Calculated properties

Crystal  Space group  System  Method  Result  experiment
orthorhombic BaO3Sn  Cmcm, #63  -  HSE  theoretical direct band gap 3.785 eV  BaO3Sn (Pm-3m): smallest direct gap 3.5 eV (single crystal, onset of direct absorption, approximate, ellipsometry)
tetragonal ordered Si0.25Ge0.75O2  P-4, #81  under biaxial strain of -1.2% in the (001) plane  GGA-PBEsol  theoretical direct band gap 4.126 eV  -
galena (PbS)  -  under biaxial strain of -2% in the (111) plane  r2SCAN0  theoretical direct band gap 1.504 eV; energy difference ΔE with respect to the unstrained lattice 6.725 meV per atom; average in-plane stress (tensile positive) -2.520 GPa  unstrained PbS (rocksalt, Fm-3m): smallest direct gap 0.41 eV (300 K, direct)
zinc blende GaSb  F-43m, #216  under biaxial strain of -1.2% in the (111) plane  sX-LDA  theoretical direct band gap 0.505 eV  unstrained GaSb (cubic, F-43m): band gap 0.7 eV (300 K)
β-NOTa  P21/c, #14  -  vdW-DF2  theoretical direct band gap 2.212 eV  smallest direct gap 2.67 eV (powder, optical)
trigonal Al2Mg2S3Te2  P-3m1, #164  under biaxial strain of -0.8% in the (0001) plane  M06  theoretical direct band gap 4.386 eV  -
SrO2  C2/c  at 5 GPa  DD-RSH-CAM  theoretical direct band gap 6.639 eV  -
orthorhombic AlGa5P4Sb2  Pmm2, #25  under biaxial strain of -1.5% in the (001) plane  HSE  theoretical direct band gap 1.038 eV; energy difference ΔE with respect to the unstrained lattice 4.193 meV per atom; average in-plane stress (tensile positive) -1.985 GPa  -
cubic AlF6KTl2  Fm-3m, #225  -  DD-RSH-CAM+SOC  theoretical direct band gap 7.760 eV  -
3R-Se2W  -  -  rVV10  theoretical direct band gap 1.504 eV  Se2W (P63/mmc): smallest direct gap 1.69 eV (0 K, reflectance of the A exciton)
tetragonal Al2CuKSe4  I-4, #82  -  LC-ωPBE  theoretical direct band gap 7.400 eV; stiffness matrix element C11 82.12 GPa; stiffness matrix element C12 44.36 GPa; stiffness matrix element C13 41.23 GPa; stiffness matrix element C33 37.81 GPa; stiffness matrix element C44 14.77 GPa  -
AlB2N3  P3m1  -  PBE0  theoretical direct band gap 6.464 eV  -
tetragonal GeO4Zn2  I-42d, #122  at a pressure of 9 GPa  HSE  theoretical direct band gap 4.088 eV  GeO4Zn2 (R-3) at ambient pressure: band gap 4.68 eV
monoclinic Ca2PbSe3SrTe  Pm, #6  -  HSE  theoretical direct band gap 2.892 eV  -
tetragonal MgO3Zn2  I4/mmm, #139  at a pressure of 1.5 GPa  DD-RSH-CAM  theoretical direct band gap 5.629 eV  MgO3Zn2 (alloy, P63mc): band gap 3.99 eV (film, optical transmission)
ScPS2  Cm  -  HSE  theoretical direct band gap 1.947 eV; hole effective mass (harmonic mean over directions) 0.946 m_0  -
orthorhombic Ca2FP  Pmmn, #59  under biaxial strain of +3% in the (001) plane  GW (G₀W₀@HSE06)  theoretical direct band gap 2.813 eV  -
triclinic Br5ClInLi2Rb  P1, #1  -  HSE  theoretical direct band gap 4.195 eV  -
monoclinic Bi3S3SbTe3  Pm, #6  -2.4% uniaxial deformation along [010]  r2SCAN+D3(BJ)  theoretical direct band gap 0.696 eV  -
orthorhombic O2Rb2Zn  Ibam, #72  -  HSE  theoretical direct band gap 3.585 eV  -
rhombohedral CdIn4P4Se  R3m, #160  -  GW (G₀W₀@r2SCAN)  theoretical direct band gap 1.202 eV  -
orthorhombic Bi2O6W  Aea2, #41  uniaxial ε_[010] = -2.25%, ε_⊥ = 0  CAM-B3LYP  theoretical direct band gap 6.152 eV  -
rhombohedral CMgN2  R-3m, #166  -  rMGGAC  theoretical direct band gap 5.596 eV  -
trigonal BaMg2N2  P-3m1, #164  at a pressure of 9 GPa  MS-B86bl  theoretical direct band gap 1.466 eV  -